Simulation summary

PBEsol gives the (11-20) surface of U2PN2 in P-3m1 (5.6 Å film) a theoretical band gap of 0.00 eV.
HISS gives the tetragonal CaMg4La5 (110) surface in P4/mmm, #123 (11.1 Å slab) a theoretical band gap of 0.00 eV.
PBEsol predicts that the gamma-MnO2 (001) surface in C2/m, #12 (19.6 Å slab) (remark: not the ground state; doubtful: the gap is so narrow that the bands may be crossed or inverted) has a theoretical band gap of 0.02 eV. Measurements on bulk MnO2 (β) find a band gap of 0.26 eV (thermal gap from intrinsic conduction, intrinsic conductivity vs temperature).
HSE06 gives the (010) surface of NbRuP in Pnma (3.7 Å film) a theoretical band gap of 0.00 eV.
r2SCAN gives tetragonal Nb4CrN5 in I4/m, #87 a theoretical band gap of 0.00 eV.
HSE06 predicts that the monoclinic MgAg3ZnGa (001) surface in P21/m, #11 (8.9 Å slab) has a theoretical band gap of 0.00 eV.
HSE06+D3 predicts that Ga2Te5 in P-1 has a theoretical band gap of 0.86 eV. Experimentally, Ga2Te5 (I4/m) has a smallest direct gap of 1.36 eV (film, optical absorption corrected for scattering).
HSE06 predicts that the (10-10) surface of Pd2AgZn6 in P-62m (19.2 Å film) has a theoretical band gap of 0.00 eV.
r2SCAN predicts that the trigonal NbMoCo4 (10-10) surface in P-3m1, #164 (4.0 Å slab) has a theoretical band gap of 0.00 eV.
optB86b-vdW predicts that tetragonal CaBiO2I in I4mm, #107 has a theoretical band gap of 1.88 eV.
HSE06 predicts that Y3AsS2 in Immm has a theoretical band gap of 0.00 eV.
rMGGAC predicts that monoclinic Li2CaBr4 in C2/m, #12 has a theoretical band gap of 6.26 eV.
HSE06 gives the monoclinic Ir2Al8Ge (010) surface in C2/m, #12 (14.2 Å slab) a theoretical band gap of 0.00 eV.
r2SCAN gives orthorhombic BaSrNi2Pb6 in Amm2, #38 a theoretical band gap of 0.00 eV.
TASK gives the tetragonal Zr2WGe2 (100) surface in P4/mbm, #127 (6.8 Å slab) a theoretical band gap of 0.00 eV.
HSE06 predicts that the cubic SrCaGe (110) surface in F-43m, #216 (7.8 Å slab) has a theoretical band gap of 0.19 eV.